Computed values

Task: estimate the AM05 result for Sr₂AuO₂Br (R-3m) (remark: doubtful: it includes the strain energy of another functional's geometry).
Answer: formation enthalpy -2.00 eV per atom

Task: estimate the GGA-PBEsol result for PdPtAs₄ (P2₁/c).
Answer: G_Hill 76.00 GPa, VRH Young's modulus 193.5 GPa, maximum zone-centre phonon frequency ω_max of the modelled cell 275.2 cm-1, enthalpy of mixing ΔH_mix from the Pa-3 end members PtAs₂ and PdAs₂ 1.008 meV per atom, isotropic Poisson ratio (VRH) 0.273 and isotropic aggregate V_P 5.112 km/s

Task: estimate the GGA-PBEsol result for Ba3CaS4 (Cmmm).
Answer: static dielectric constant ε_0 16.6

Q: What does WC give for MoAsP (C2/m)?
A: The density of states within about 0.2 eV of the Fermi energy is 0.377 states/eV per atom.

Task: estimate the GGA-PBEsol result for Cs₂RbMg₃H₉ (R-3m) (-1% uniaxial strain along [11-20]).
Answer: ΔE vs. the undeformed cell 0.235 meV per atom and uniaxial tensile stress (negative in compression) -0.485 GPa

Task: estimate the r²SCAN result for HfAs (R3m) (remark: doubtful).
Answer: room-temperature resistivity 56.6 μΩ·cm

Task: estimate the r²SCAN result for lithium hydride (R3m) (remark: without LO-TO splitting).
Answer: highest phonon wavenumber at q = 0 (without LO–TO splitting) 1160 cm-1
Experiment gives LiH (Fm-3m) a highest zone-centre phonon of 590.4 cm⁻¹ (zone-centre TO phonon).

Task: estimate the GGA-PBEsol result for Li₂Al (C2/m).
Answer: volume per atom 16.7 A^3/atom

Task: estimate the PET-OMat-S (machine-learned potential) result for Pt₄Ni₃PdSi₄ (I-42m).
Answer: transverse acoustic velocity v_T in polycrystalline form 2.071 km/s and Debye temperature from elastic constants 293.1 K

Q: What does HSE06 give for BaSr3Zn4In4 (Pm)?
A: The calculated band gap is 0.00 eV.

Task: estimate the GGA-PBEsol result for LiLa₂AgO₂Se₂ (P-4m2).
Answer: volume per atom 18.8 A^3/atom

Task: estimate the r²SCAN result for CuPt (R-3m).
Answer: volume per atom 13.6 A^3/atom